DFT results

tetragonal MgV2O4 (I41/amd) by PBEsol (remark: not the ground state) -> density of states within about 0.4 eV of the Fermi level 0.649 states/eV per atom, spin polarisation near the Fermi level 72.26 %, largest spin moment on one atom 1.495 μB; vs measured: ordered moment 0.7 μB (for V, neutron diffraction)
Zr4Zn3Al (P4/mmm) by HISS -> density of states within about 0.4 eV of the Fermi level 0.508 states/eV per atom
orthorhombic Ag2AuSn (Cmcm) by r2SCAN -> density of states within about 0.4 eV of the Fermi level 0.309 states/eV per atom
triclinic Sc2Zr3Co2 (P-1) by PBEsol -> density of states within about 0.4 eV of the Fermi level 1.133 states/eV per atom
hexagonal Rb2Mo3As3 (P-6m2), V_Mo^{0} center (site 2 of 2), 32-site supercell by N12 -> density of states within about 0.4 eV of the Fermi level 0.468 states/eV per atom
Sr2InSn (Fm-3m), neutral Sr vacancy, 32-atom cell by HSE12s -> density of states within about 0.4 eV of the Fermi level 0.531 states/eV per atom
Zr4GaC3 (P63/mmc), neutral Ga-on-Zr antisite (6-fold site), 48-atom cell by HISS -> density of states within about 0.4 eV of the Fermi level 0.173 states/eV per atom
orthorhombic TiNb6Ga (Amm2), Mo_Ti center, sublattice concentration 1/4 by HSE06 -> density of states within about 0.4 eV of the Fermi level 0.812 states/eV per atom